Calculated properties

Compound & Space group & System & experiment & Theory & Remark & Result \\
\hline
Ga₂Al₂As₃Sb & Pm & - & - & r²SCAN & - & volume 24.3 Å³/atom \\
ScInN₂ & P3̄m1 & ε_[0001] = +1.2%, uniaxial & - & PBE & - & lowest optical phonon at the zone centre (negative if imaginary) 70.40 cm⁻¹ \\
BaCaHf₂O₆ & P4/mmm & - & - & PBE & - & lowest optical phonon at the zone centre (negative if imaginary) -126.2 cm⁻¹ \\
GeBiGaSe₄ & - & ultrathin sheet, using the GeBiSbSe₄ cell parameters & - & r²SCAN & - & ionization energy 5.82 eV \\
CoNi3 & P4/mmm & - & - & EAM (force field) & - & volume 11.1 Å³/atom \\
LaLuY₂O₆ & Pm & ε_[010] = -2%, uniaxial & - & PBEsol & - & volume 13.8 Å³/atom \\
V₅B₂Si T2 phase & - & under uniaxial strain of +3% in the [110] direction, other dimensions fixed & - & vdW-DF-cx & - & density of states within about 0.4 eV of the Fermi level 0.494 states/eV per atom \\
PbTi2SnO6 & P4/mmm & - & - & PBEsol & - & lattice constant a 5.532 Å; lattice constant c 3.911 Å; density 7.182 g/cm³; mean distance to the nearest neighbour 2.117 Å \\
KAg2Cl3 & Immm & - & - & PBEsol & - & mean electron mass 0.32 m_e \\
Ga & Cmce & +1.2% biaxial strain in the (100) plane & unstrained Ga (Cmce): highest zone-centre phonon = 246 cm⁻¹ (Raman scattering) & PBE & without LO-TO splitting & top optical phonon 219 cm-1 \\
NbZrN2 & P-6m2 & - & - & r²SCAN & - & density of states within about 0.2 eV of the Fermi level 0.431 states/eV per atom; mean Fermi velocity 3.427 10⁵ m/s \\
MgZnO₂ & P3m1 & - & Mg0.5Zn0.5O (alloy): band gap = 4.5 eV (film) & HSE06@PBE & - & theoretical band gap 3.47 eV \\
ilmenite-type LiTaO3 & R-3 & - & - & r²SCAN & - & hole mass (harmonic mean over directions) 1.808 m_e \\
Ti₃Ru₅RhAl₃ & P4mm & - & - & PET-OMat-S (machine-learned potential) & without LO-TO splitting & top optical phonon 363 cm-1 \\
Sn3GeO4 & Cm & - & - & rev-vdW-DF2 & - & volume 17.1 Å³/atom \\
GeSiO₄ & Cmmm & sheared by +3.38% between the [001] and [100] axes & - & PBE+D3(BJ) & - & energy relative to the unstrained cell 6.372 meV/atom; shear stress 6.870 GPa \\
ScAg₂Al & Fm3̄m & - & - & revTPSS & - & density of states within about 0.2 eV of the Fermi level 0.382 states/eV per atom; mean Fermi velocity 6.171 10⁵ m/s \\
Mn₂SeTe & P2/m & ε_[001] = -3%, uniaxial & - & PBEsol & - & net moment 0.00 μB/atom \\
Sn₃SSe₂ & I4/mmm & - & - & PBE & - & volume 27.3 Å³/atom \\
WN & P6₃/mmc & - & WN (δ, WC-type, P-6m2): formation enthalpy = -24.5 kJ/mol (298 K) & MACE-MPA-0 (machine-learned potential) & - & energy of formation -0.22 eV/atom \\
Li2TaNbO6 & R3 & +0.8% biaxial strain in the (0001) plane & - & r²SCAN & - & lattice constant a 5.174 Å; lattice constant c 13.78 Å; density 5.982 g/cm³; mean distance to the nearest neighbour 1.933 Å; shortest distance from O to its first shell of neighbours 1.896 Å; longest distance from O to its first shell of neighbours 2.293 Å \\
rock salt LaN & Fm3̄m & - & bulk modulus = 135 GPa (rocksalt (B1), powder, 300 K, high-pressure XRD) & PBE & - & bulk modulus 123 GPa \\
ZnCo & Pm-3m & - & - & LDA & - & volume 10.9 Å³/atom \\
TaVN₂ & P6̄ & - & - & LDA & - & volume 10.0 Å³/atom \\